Computed values

α-germanium
functional: Tersoff (force field)
average volume per atom: 23 Å3/atom
lab value: volume = 22.63 Å³/atom (diffraction)

ScAuSi (P-6m2)
functional: DFT (PBEsol)
formation energy from the elements: -0.8 eV atom⁻¹

cubic perovskite strontium stannate
functional: WC
average volume per atom: 14 Å3/atom
lab value: SrSnO3 (Pnma): volume = 13.07 Å³/atom (diffraction)

InScAl2N4 (P3m1, #156)
functional: DFT (PBEsol)
harmonic mean of the directional hole effective masses: 0.799 m_0

Mn2AlB2 MAB phase (Cmmm), +2.4% uniaxial strain along [100], other dimensions held
functional: DFT (PBE)
mean nearest-neighbor separation: 2.026 Å
d_min(B–first shell): 1.763 Å
first-shell B bond distance (max.): 1.763 Å

PbHfS3 (Pnma), -1.5% uniaxial strain along [010], other dimensions held
functional: DFT (PBE)
calculated E_g (direct): 1.496 eV

HfTa2MoC4 (R3m, #160), +3% uniaxial strain along [1-100]
functional: MACE-MPA-0 (machine-learned potential)
E_strained − E_unstrained: 13.99 meV atom⁻¹
uniaxial stress (tension positive): 13.10 GPa

MnFe2PdNi8 (P4mm), +1.5% uniaxial strain along [001], other dimensions held
functional: DFT (PBE)
mean density of states in a window of roughly ±0.4 eV centred on E_F: 0.870 states/eV per atom
spin polarisation near the Fermi level: -44.38 %
largest local spin magnetic moment μ_spin: 3.385 Bohr magnetons
E_strained − E_unstrained: 2.063 meV atom⁻¹
uniaxial stress (tension positive): 3.718 GPa

V2Ru3FeGa2 (Pn-3m)
functional: DFT (PBE)
average volume per atom: 13 Å3/atom

Ag3As (silver arsenide) (Pmm2, #25)
functional: r2SCAN meta-GGA
mean density of states in a window of roughly ±0.2 eV centred on E_F: 0.295 states/eV per atom
average Fermi velocity: 7.656 10⁵ m/s

ZrNb2N3 (Immm, #71), -2.4% biaxial strain in the (100) plane
functional: DFT (PBE)
first-shell N bond distance (max.): 2.294 Å
strain perpendicular to the (100) plane: 2.125 %

MgPbO2 (P4mm, #99)
functional: vdW-DF-cx
remark: doubtful: it relaxed to a cell whose proportions differ from the given one's by over 8%
harmonic mean of the directional hole effective masses: 0.801 m_0
Hill shear modulus: 19.16 GPa
VRH Young's modulus: 49.68 GPa
elastic constant C11: 118.2 GPa
elastic constant C12: 108.0 GPa

tetragonal Mn3Ga, +3% uniaxial strain along [100]
functional: DFT-LDA
mean density of states in a window of roughly ±0.2 eV centred on E_F: 0.986 states/eV per atom
average Fermi velocity: 2.492 10⁵ m/s
spin polarisation near the Fermi level: -40.19 %
largest local spin magnetic moment μ_spin: 2.247 Bohr magnetons
lab value: unstrained Mn3Ga (I4/mmm): ordered moment = 3 μB (powder, for Mn, neutron diffraction)

antifluorite potassium selenide
functional: DFT (PBEsol)
remark: without LO-TO splitting
highest optical phonon frequency at Γ: 122 cm-1

Cs3ZnCl5 (I4/mcm, #140)
functional: DFT (PBEsol)
a-axis length: 9.131 Å
cell length c: 14.35 Å
density: 3.562 g/cm³
mean nearest-neighbor separation: 2.783 Å
d_min(Cs–first shell): 3.385 Å
first-shell Cs bond distance (max.): 3.769 Å
lab value: a = 9.242, c = 14.493 Å (292 K, diffraction)

Ag2O3 (silver(III) oxide) (Pn-3m, #224)
functional: DFT (PBEsol)
average volume per atom: 13 Å3/atom
lab value: Ag2O3 (Fdd2): volume = 12.36 Å³/atom (diffraction)

Ta3CN2 (Amm2), +2.25% uniaxial strain along [010]
functional: PET-OMat-S (machine-learned potential)
average volume per atom: 12 Å3/atom

CuZnO2 (P3m1, #156)
functional: DFT (PBE)
formation energy from the elements: -0.9 eV atom⁻¹

PtS2 (P-3m1), +3% uniaxial strain along [1-100], other dimensions held
functional: PBE+D3(BJ)
mean nearest-neighbor separation: 2.399 Å
d_min(Pt–first shell): 2.399 Å
first-shell Pt bond distance (max.): 2.422 Å

Pb2ZrHfO6 (I4mm)
functional: DFT (PBEsol)
average volume per atom: 14 Å3/atom

In3Al2As5 (R3m), -1% biaxial strain in the (0001) plane
functional: r2SCAN meta-GGA
average volume per atom: 26 Å3/atom

AuAg3In2 (P-6m2, #187), +2.4% biaxial strain in the (0001) plane
functional: DFT (PBEsol)
average volume per atom: 19 Å3/atom

stage-2 lithiated graphite (LiC12), -1.2% uniaxial strain along [1-100]
functional: PBE+D3(BJ)
average volume per atom: 8 Å3/atom

InVC2 (R3m)
functional: DFT (PBE)
formation energy from the elements: 0.6 eV atom⁻¹

hexagonal ReB2 (P63/mmc), +1% uniaxial strain along [1-100]
functional: DFT (PBEsol)
calculated bandgap: 0.0 eV

TaHfSe4 (P-6m2, #187), on the lattice of TaMoSe4
functional: PBE+D3(BJ)
remark: without LO-TO splitting
highest optical phonon frequency at Γ: 275 cm-1

CuP2VSe6 (C2)
functional: rev-vdW-DF2
density: 4.889 g/cm³
mean nearest-neighbor separation: 2.307 Å
a-axis length: 6.266 Å
cell length b: 10.86 Å
cell length c: 6.821 Å
lattice angle β of the conventional cell: 107.9 °

Sn3SiC4 (P-43m, #215)
functional: SevenNet-l3i5 (machine-learned potential)
Hill shear modulus: 78.53 GPa
VRH Young's modulus: 196.8 GPa
elastic constant C11: 193.0 GPa
elastic constant C12: 102.6 GPa
elastic constant C44: 113.7 GPa
Hill-averaged Poisson ratio: 0.253

SrIBr (P4/nmm)
functional: PBE+D3
average volume per atom: 39 Å3/atom

stannite CZTSe, +3% biaxial strain in the (001) plane
functional: DFT (PBE)
remark: doubtful
average of the two in-plane principal stresses (tension taken as positive): 1.655 GPa

HfPt2SSe5, ultrathin sheet, -1% uniaxial strain along a shortest lattice vector
functional: DFT (PBE)
E_strained − E_unstrained: 0.987 meV atom⁻¹
uniaxial stress (tension positive): -0.735 N/m

La4N3F3 (P2/m, #10), -3% biaxial strain in the (001) plane
functional: DFT (PBE)
first-shell La bond distance (max.): 2.953 Å
strain perpendicular to the (001) plane: 4.126 %